| Compound | Symmetry | Case | experiment | Functional | Remark | Result |
|---|---|---|---|---|---|---|
| TiSi3C4 | P3m1 | +2.4% uniaxial strain along [1-100] | - | GFN1-xTB (tight binding) | - | energy difference ΔE with respect to the unstrained lattice 5.909 meV atom⁻¹; axial stress under uniaxial loading (tensile positive) 6.976 GPa |
| Zr₄Sn₃HfN₂ | Fmmm, No. 69 | - | - | rev-vdW-DF2 | - | density of states within about 0.2 eV of the Fermi energy 0.714 states/eV per atom |
| ZrHf₂SSe₅ | Cm, No. 8 | under biaxial strain of +1% in the (001) plane | - | r2SCAN+D3(BJ) | - | V/N 25.3 Å³/atom |
| In₂BNP₂ | Cm, No. 8 | -2.25% uniaxial deformation along [001], cell otherwise fixed | - | HISS | - | computed Eg 0.89 eV |
| AlScMgO₄ | R3m, No. 160 | - | - | HSE | - | computed Eg 6.11 eV |
| SrCaZn2Sn2 | P3m1 | - | - | LDA | doubtful: it includes the strain energy of another functional's geometry | formation energy -0.56 eV atom⁻¹ |
| ordered In₀.₆Al₀.₄As | R3m, No. 160 | +4.5% uniaxial deformation along [0001], cell otherwise fixed | - | vdW-DF3-opt1 | - | energy difference ΔE with respect to the unstrained lattice 17.56 meV atom⁻¹; axial stress under uniaxial loading (tensile positive) 4.685 GPa |
| ordered MgSi₀.₅Ge₀.₅Se₃ | R3, No. 146 | - | - | HSE | - | formation energy -0.62 eV atom⁻¹ |
| AlN | F-43m, No. 216 | - | band gap 5.34 eV (zinc blende, indirect) | r2SCAN+rVV10 | - | computed Eg 3.90 eV |
| Pt₃S₄Se₂ | C2/m, No. 12 | - | - | rev-vdW-DF2 | - | V/N 19.8 Å³/atom |
| GaAl7N4As4 | R3m | - | - | GGA-PBEsol | - | computed Eg 0.00 eV |
| Mo2GaC MAX phase | P63/mmc | -1% uniaxial strain along [1-100] | - | r²SCAN | - | density of states within about 0.2 eV of the Fermi energy 0.528 states/eV per atom; energy difference ΔE with respect to the unstrained lattice 0.846 meV atom⁻¹; axial stress under uniaxial loading (tensile positive) -2.171 GPa |
| ordered Cd₀.₇₅Zn₀.₂₅Se₀.₂₅Te₀.₇₅ | R3m, No. 160 | under biaxial strain of -2.25% in the (10-10) plane | - | SevenNet-0 (machine-learned potential) | - | V/N 32.3 Å³/atom |
| Al₂BaO₄ | Ama2, No. 40 | - | - | GGA-PBEsol | - | static εr 10.8 |
| BaCa3S4 | P4/mmm | at 2 GPa | - | r²SCAN | - | computed Eg 2.44 eV |
| Pb₃ZnO₄ | Pmm2, No. 25 | - | - | MS-PBEl | doubtful: it includes the strain energy of another functional's geometry | formation energy -0.95 eV atom⁻¹ |
| Ga₂Pd₂MgCa | P-3m1, No. 164 | - | - | GGA-PBEsol | - | density of states within about 0.2 eV of the Fermi energy 0.402 states/eV per atom; direction-averaged Drude plasma frequency 5.959 eV; intraband plasma energy for polarisation parallel to the basal plane 6.626 eV; c-axis Drude plasma frequency 4.327 eV; ρ0λ averaged over transport directions 11.68 10⁻¹⁶ Ω m²; bulk resistivity × MFP, basal plane 9.723 10⁻¹⁶ Ω m² |
| ordered Sc₀.₅Al₀.₅N | I4₁/amd, No. 141 | under biaxial strain of -4.5% in the (110) plane | - | HSE | - | computed Eg 1.62 eV |
| ZrCu2Si2 | I4/mmm | - | - | HSE | - | computed Eg 0.00 eV |
| Ga₂Ti₄VTa | I4/mmm, No. 139 | - | - | MACE-MPA-0 (machine-learned potential) | doubtful: it relaxed to a cell whose proportions differ from the given one's by over 8% | Hill-averaged shear modulus GH 56.66 GPa; Young's modulus E in the Hill approximation 148.2 GPa; elastic tensor component C11 204.2 GPa; elastic tensor component C12 72.87 GPa; elastic tensor component C13 113.0 GPa; elastic tensor component C33 154.6 GPa |
| Ni₂VCa₂ | C2/m, No. 12 | - | - | HSE | - | computed Eg 0.00 eV |
| NaScF₄ | P4/mmm, No. 123 | - | NaScF4 (P31): volume 12.50 Å³/atom (293 K, diffraction) | SevenNet-0 (machine-learned potential) | - | V/N 12.0 Å³/atom |
| ordered GaAlTe₁.₅Se₁.₅ | Cm, No. 8 | - | - | rVV10 | - | density 5.000 g/cc; mean nearest-neighbor separation 2.539 Å; unit-cell edge length a 20.53 Å; lattice constant b 4.052 Å; unit-cell parameter c 6.494 Å; cell angle beta (conventional cell) 91.01 ° |
| GaPd₅ | P-62m, No. 189 | - | - | r²SCAN | - | direction-averaged Drude plasma frequency 4.479 eV; intraband plasma energy for polarisation parallel to the basal plane 4.645 eV; c-axis Drude plasma frequency 4.128 eV; ρ0λ averaged over transport directions 11.57 10⁻¹⁶ Ω m²; bulk resistivity × MFP, basal plane 10.03 10⁻¹⁶ Ω m²; c-axis resistivity scaling figure of merit (ρ0λ) 16.71 10⁻¹⁶ Ω m² |
| CaB₂C₂ | I4/mcm, No. 140 | - | - | r²SCAN | - | bulk modulus K 142 GPa |
| BaY2O4 | Fd-3m | - | - | HSE | - | S-wave velocity of the polycrystalline material 2.689 km s⁻¹; θD^el 346.8 K |
| ordered MgS₀.₂Te₀.₈ | R3m, No. 160 | - | - | PET-OMat-S (machine-learned potential) | - | elastic tensor component C44 10.24 GPa; Poisson's ratio νH in the Hill approximation 0.347; longitudinal sound speed in the polycrystalline material 3.892 km s⁻¹; S-wave velocity of the polycrystalline material 1.883 km s⁻¹; θD^el 198.3 K |
| Pd₃Cs₂Se₄ | Fmmm, No. 69 | - | - | rev-vdW-DF2 | without LO-TO splitting | top zone-centre optical mode 247 1/cm |
| Al₂BAs₂Sb | Imm2, No. 44 | - | - | HISS+SOC | - | computed Eg 1.63 eV |
| InSc₃YN₅ | Imm2, No. 44 | - | - | GGA-PBEsol | - | S-wave velocity of the polycrystalline material 4.810 km s⁻¹; θD^el 690.9 K |
| Sr4BiTeSBr | I-4m2 | - | - | r²SCAN | - | density 4.761 g/cc; mean nearest-neighbor separation 3.162 Å; unit-cell edge length a 6.530 Å; unit-cell parameter c 13.07 Å; ⟨dNN⟩ (Sr site, 6-fold coordination) 3.269 Å |
| Ca4ZnHg3As4 | P1 | - | - | LDA | doubtful: it includes the strain energy of another functional's geometry | formation energy referenced to the C2/m phases of CaZnAs and CaHgAs -7.727 meV atom⁻¹ |